When Y2Ge3N4O3 (space group P-42_1m, #113) is calculated with MACE-MPA-0 (machine-learned potential), the E_form is -1.44 eV atom⁻¹.
When Bi substituting for Mo in wolframite-type NiMoO4 (space group P2/c) (1 in 8) is calculated with DFT-PBEsol (remark: not the ground state), the energy of substitution is 5.25 eV.
We ran DFT-PBEsol on the (100) surface of In3GaP4 (space group I-42m) (14.4 Å film) and found that its surface energy is 1.01 J/m².
We ran DFT-PBEsol on a (010)-oriented surface of Ni4Ru (space group Immm, #71) (5.3-Å-thick slab) and found that its surface energy is 2.77 J/m².
When molybdenum at the tungsten position (MoW) (15-fold site) in CoW3B3 (space group Cmcm, #63) (1-in-18 replacement) is calculated with OFR2 (remark: doubtful: it includes the strain energy of another functional's geometry), the energy of substitution is -0.20 eV.
We ran DFT-PBEsol on a (11-20)-oriented surface of Hf2AsP (space group P6_3/mmc, #194) (5.5-Å-thick slab) and found that its average DOS within approximately ±0.2 eV of the Fermi level is 0.409 states/eV per atom.
When a (100) surface slab of Pt5Rh (thickness ≈ 10 Å, Ir substituted for the outermost Pt) is calculated with optB88-vdW, the work function φ is 5.56 eV.
We ran DFT-r2SCAN on a neutral titanium monovacancy (VTi) in Al3TiSc4 (space group P4/mmm, #123) (32 atoms per supercell) and found that its average DOS within approximately ±0.4 eV of the Fermi level is 0.542 states/eV per atom, its spin polarisation in the vicinity of the Fermi level is -2.20 %, its total magnetization of the cell is 9.604 μ_B and its maximum atom-resolved spin moment is 1.580 μ_B.
When wolframite-type gallium tantalate is calculated with mBJ, the computed widest gap in the density of states around E_F is 5.042 eV and the computed gap between the highest occupied and lowest unoccupied levels is 5.042 eV. Measurements on GaTaO4 (P2/c) find a band gap of 4.61 eV (powder, diffuse reflectance).
When a (100)-oriented surface of Sr3AsSb (space group Pmmn, #59) (4.7-Å-thick slab) is calculated with DFT (LDA), the conduction band minimum below the vacuum level is 2.21 eV.
When YRuSn3 (space group I4mm) is calculated with DFT-r2SCAN, the atomic volume is 24.3 Å³/atom.
We ran HSE12s on a (11-20)-oriented surface of AlCu2Ca (space group R3m, #160) (10.4-Å-thick slab) and found that its computed electronic band gap is 0.00 eV.